Computed values

We ran DFT-PBE on Ga2Al2As3Bi (Pm) (+0.5% axial strain in the [100] direction) and found that its volume is 26.0 Å3/atom. When PdSe (P42/m) (-1.2% axial strain in the [110] direction) is calculated with DFT-PBEsol, the volume is 19.4 Å3/atom. In experiments on unstrained PdSe (P42/mbc), the volume is 19.50 Å³/atom (153 K, diffraction). We ran PBE+D3(BJ) on InCuH2O2 (P-4m2) and found that its volume is 10.9 Å3/atom. When BaTiTe3 (P63/mmc) (ε_biax = +2% in the (0001) plane) is calculated with PET-MAD-S 1.6 (machine-learned potential), the volume is 33.0 Å3/atom.